Calculated properties

At the rev-vdW-DF2 level, the (110) surface of Hf4MoPd (P4/mmm) (9.4 Å film) shows a calculated energy gap of 0.00 eV.

At the GGA-PBEsol level, a neutral missing Sc atom (site 1 of 2) in scandium indium sulfide Sc$_8$InS$_4$ (I4/m) (26-atom cell, from the pure elements) shows a formation energy of 2.01 eV.

According to r2SCAN+D4, a neutral Au vacancy in BaSrAu4 (P6/mmm) (24-atom cell, from the pure elements) has a formation energy of 1.08 eV.

According to HSE, a film, in (010) orientation, of Sc$_4$FeGa intermetallic (about 12 Å thick (on the ordered crystal's own axes)) has a calculated energy gap of 0.00 eV.

At the HSE level, the (111) surface of magnesium ruthenium hydride Mg$_2$RuH$_6$ (Fm$\bar{3}$m) (15.2 Å film) shows an ionization energy of 6.16 eV.

At the GGA-PBEsol level, La$_3$Rh$_2$In$_3$ intermetallic (P$\bar{6}$2m) shows a calculated energy gap of 0.00 eV.

According to optB88-vdW, the (110) surface of Hf3MoRu2 (P4/mmm) (11.4 Å film) has an electronic DOS in a window of about ±0.2 eV centered on the Fermi energy of 0.975 states/eV per atom.

According to GGA-PBEsol, a film, in (10$\bar{1}$1) orientation, of sodium lithium lead antimonide Na$_2$Li$_2$PbSb$_2$ (about 8 Å thick (on the ordered crystal's own axes)) has an EA of 3.31 eV.

According to HSE, the (010) surface of cadmium mercury selenide CdHg$_2$Se$_3$ (Cc) (13.0 Å film) has a calculated energy gap of 1.18 eV.

At the DFT-LDA level, Ta2Nb4CN5 (C2/m) shows an electronic DOS in a window of about ±0.4 eV centered on the Fermi energy of 0.290 states/eV per atom.

At the GGA-PBEsol level, the yttrium scandium telluride Y$_2$ScTe$_2$ (P4/mbm) shows an atomic volume of 25.5 Å3/atom.

At the GGA-PBEsol level, a film, in (10$\bar{1}$1) orientation, of platinum boride Pt$_2$B (about 10 Å thick, with Au for the outermost Pt) shows an electronic DOS in a window of about ±0.2 eV centered on the Fermi energy of 0.298 states/eV per atom.

At the GGA-PBEsol level, a film, in (110) orientation, of VRu intermetallic (about 8 Å thick, with Fe for the outermost Ru) (remark: doubtful) shows a work function Φ of 4.45 eV.

According to GGA-PBEsol, the (110) surface of Au5AgZn4 (P4/mmm) (6.4 Å film) has a work function Φ of 4.83 eV.

In experiments on GeO2 (P42/mnm), the volume is 9.20 Å³/atom (diffraction). According to SevenNet-0 (machine-learned potential), GeO$_2$ (C2/m) has an atomic volume of 10.3 Å3/atom.

According to HISS, neutral W on the Mo site (next to 12 Al) in ordered W$_{0.5}$Mo$_{1.5}$CuAl$_5$ (Cmmm) (32-atom cell) has an electronic DOS in a window of about ±0.4 eV centered on the Fermi energy of 0.062 states/eV per atom.